Calculated properties

Within r2SCAN meta-GGA, LiScAl6 (Fm-3m) is found to have a calculated band gap of 0.00 eV.

Tl2Ag2ThTe4 (No. 12) was studied in r2SCAN+rVV10, where its volume equals 31.2 Å³/atom.

Within HSE06 hybrid DFT, K2NaBi (Fm-3m) is found to have a calculated band gap of 0.17 eV.

Within r2SCAN meta-GGA, NbTc (No. 129) is found to have a density of 9.85 g/cm³, an energy above competing phases of 262 meV/atom, a cohesive energy of 6.51 eV/atom and a states at Fermi level of 0.73 per eV per atom.

Within r2SCAN+rVV10, HfCuSi2 (P4/nmm) is found to have a spin polarisation of the current, negative for the minority spin of 0.0 %, a root-mean-square Fermi velocity of 5.84 10⁵ m/s, a lowest plasma frequency of any direction of 3.74 eV, a resistivity times mean free path of 15.0 10⁻¹⁶ Ω m², a resistivity times mean free path, along the best axis of 13.2 10⁻¹⁶ Ω m² and a resistivity times mean free path, along the worst axis of 20.6 10⁻¹⁶ Ω m².

NaHS·H2O (No. 12) was studied in rev-vdW-DF2, where its calculated band gap equals 3.39 eV.

Within r2SCAN meta-GGA, ZrO(SO4) (No. 129) is found to have a formation energy of -2.37 eV/atom.

Ta2BSe2 (No. 194) was studied in r2SCAN+D4, where its spin polarisation of the current, negative for the minority spin equals 0.0 %, its root-mean-square Fermi velocity equals 4.32 10⁵ m/s, its lowest plasma frequency of any direction equals 1.10 eV, its highest plasma frequency of any direction equals 3.73 eV, its resistivity times mean free path equals 22.7 10⁻¹⁶ Ω m² and its resistivity times mean free path, along the best axis equals 16.0 10⁻¹⁶ Ω m².

Within r2SCAN+rVV10, Li5Sb4 (No. 139) is found to have a width of the hyperbolic range of photon energy of 1.55 eV, a chroma C* of 4, a lightness L* of 86, a redness a* of -1, a yellowness b* of 4 and a least plasma energy over polarisations of 1.19 eV.

Within r2SCAN meta-GGA, ZrTaCN (No. 160) is found to have a density of 10.45 g/cm³, an energy above competing phases of 224 meV/atom, a cohesive energy of 7.60 eV/atom and a states at Fermi level of 0.01 per eV per atom.

NaCaSb (P-62m) was studied in r2SCAN+rVV10, where its formation energy equals -0.96 eV/atom.

BeGa4As4Te (R3m) was studied in the Wannier-Mott model (on r2SCAN's masses and permittivity), where its radius of the exciton by the Wannier-Mott model equals 106.3 Å and its binding energy of the exciton by the Wannier-Mott model equals 0.006 eV.

HfS2 (No. 141) was studied in HSE06 hybrid DFT, where its calculated band gap equals 1.38 eV. Experiment gives HfS2 (P-3m1) a band gap of 2.06 eV (20 K, transmittance and thermoreflectance).

Within a learned potential, harmonic, on a structure that the potential relaxed and DFT didn't, Hg2In (No. 180) is found to have a lowest optical phonon at Γ (negative if imaginary) by a learned potential of -7 cm⁻¹, a highest phonon at Γ without the LO shift by a learned potential of 90 cm⁻¹, a lowest phonon among the waves that double the cell (negative if imaginary) by a learned potential of -2 cm⁻¹ and a top of the phonon spectrum by a learned potential of 104 cm⁻¹.

Within r2SCAN meta-GGA, Ti5Sn3S (No. 193) is found to have a formation energy of -0.70 eV/atom.

LiAsF6 (No. 225) was studied in r2SCAN meta-GGA, where its calculated band gap equals 6.43 eV.